DFT results

cubic ordered Ta0.75Nb0.25C (space group Pm-3m, No. 221), (001) biaxial strain, ε = +1.6% by PBE+SOC → computed band gap E_g 0.00 eV
monoclinic ordered Al0.5Ga0.5As (space group Cm, No. 8) by r²SCAN0 → computed band gap E_g 2.58 eV
IrMn (space group P4/mmm), -1.5% uniaxial strain along [110] by GGA-PBE → computed band gap E_g 0.00 eV
trigonal LaYS3 (space group P3m1, No. 156) by GW (G0W0@PBE) → computed band gap E_g 3.11 eV; vs measured: LaYS3 (P21/m): band gap 2.0 eV (at an unstated temperature)
tetragonal ZnSnO2 (space group P4mm, No. 99) by rev-vdW-DF2 → computed band gap E_g 1.51 eV
rhombohedral NiZnPBr (space group R3m, No. 160) by DFT-LDA → computed band gap E_g 0.00 eV
trigonal AlNO4 (space group P3_121, No. 152) by GGA-PBEsol → computed band gap E_g 5.51 eV
rhombohedral Mg6ZnO7 (space group R-3m, No. 166), +2% uniaxial strain parallel to [11-20] by HSE06+D4 → computed band gap E_g 5.27 eV